## RbNbS3 [Cmc2_1, No. 36]
LDA results
remark: doubtful: it includes the strain energy of another functional's geometry
formation enthalpy: -1.21 eV atom⁻¹

## Ca5MgSSe5 [Cm, No. 8]
SevenNet-0 (machine-learned potential) results
formation enthalpy: -1.90 eV atom⁻¹

## Hf3TaCN3 [P4/mmm]
r2SCAN+D3(BJ)-ATM+SOC results
formation enthalpy: -1.61 eV atom⁻¹

## MoIrZn [P4mm, No. 99]
r²SCAN results
formation enthalpy: -0.21 eV atom⁻¹

## Ga4Se2TeS3 [P1]
r²SCAN results
formation enthalpy: -0.68 eV atom⁻¹

## Pd2AuSn [Fm-3m, No. 225]
LAK results
formation enthalpy: -0.29 eV atom⁻¹

## NbTi2Se6 [R-3, No. 148]
PBEsol results
remark: doubtful: it includes the strain energy of another functional's geometry
formation enthalpy: -1.00 eV atom⁻¹

## AlB2-type CrB2 [P6/mmm, No. 191]
HSE06 results
formation enthalpy: -0.27 eV atom⁻¹
experiment: formation enthalpy -31 kcal/mol (C32, hexagonal)

## Ti2CrFe [Fm-3m, No. 225]
r²SCAN results
remark: doubtful
formation enthalpy: -0.05 eV atom⁻¹

## Bi2O2Se [I4/mmm, No. 139]
r²SCAN results
formation enthalpy: -1.05 eV atom⁻¹
experiment: formation enthalpy -438 kJ/mol (give or take 0.035, at 298 K, from decomposition pressures)

## Li3Ga3SSe5 [Cm, No. 8]
BEEF-vdW results
remark: doubtful: it includes the strain energy of another functional's geometry
formation enthalpy: -0.68 eV atom⁻¹

## NbRh2Al [P4/mmm]
LDA results
formation enthalpy: -0.80 eV atom⁻¹

## Nb3C2 [C2/m, No. 12]
PBEsol results
formation enthalpy: -0.63 eV atom⁻¹

## Sc4TiVCo6 [C2/m, No. 12]
r²SCAN results
remark: doubtful
formation enthalpy: -0.31 eV atom⁻¹

## CaAu2Al [P6_3/mmc, No. 194]
LDA results
formation enthalpy: -0.72 eV atom⁻¹

## LiCdP [R-3m, No. 166]
LDA results
formation enthalpy: -0.44 eV atom⁻¹

## CsRbLi2Cl4 [Amm2, No. 38]
HSE06 results
formation enthalpy: -2.02 eV atom⁻¹

## PdAu2In [Fm-3m, No. 225]
HSE06 results
formation enthalpy: -0.31 eV atom⁻¹

## ZrPtIn [P-62m]
RPA@r2SCAN results
remark: doubtful: it includes the strain energy of another functional's geometry
formation enthalpy: -0.88 eV atom⁻¹

## Rb2NaTcO4 [I-4]
PBEsol results
formation enthalpy: -1.57 eV atom⁻¹

## RbNaMg2As2 [P4mm, No. 99]
r²SCAN results
formation enthalpy: -0.79 eV atom⁻¹

## Zn2Sn2Sb3P [C2, No. 5]
optB88-vdW results
remark: doubtful: it includes the strain energy of another functional's geometry
formation enthalpy: -0.07 eV atom⁻¹

## kesterite Cu2CdGeS4 [I-4, No. 82]
PBEsol results
formation enthalpy: -0.44 eV atom⁻¹

## CaLaNi [I4mm, No. 107]
PBEsol results
formation enthalpy: -0.09 eV atom⁻¹

## ordered GaSb0.25P0.75 [P-43m, No. 215]
LDA results
formation enthalpy: -0.28 eV atom⁻¹

## Ga4BSb5 [I-4m2, No. 119]
r²SCAN results
formation enthalpy: -0.03 eV atom⁻¹

## LuRhH6 [R-3m]
SG4 results
formation enthalpy: -0.36 eV atom⁻¹

## KCu3O2 [P-3m1]
LAK results
remark: doubtful: it includes the strain energy of another functional's geometry
formation enthalpy: -0.90 eV atom⁻¹

## YMn2GeSi [I4mm, No. 107]
SevenNet-0 (machine-learned potential) results
formation enthalpy: -0.59 eV atom⁻¹

## In4N3P [I-42m, No. 121]
LDA results
remark: doubtful: it includes the strain energy of another functional's geometry
formation enthalpy: -0.21 eV atom⁻¹

## Pd4Pt2Ge3 [Amm2, No. 38]
LDA results
formation enthalpy: -0.53 eV atom⁻¹

## Co2B [I4/mcm, No. 140]
r²SCAN results
formation enthalpy: -0.20 eV atom⁻¹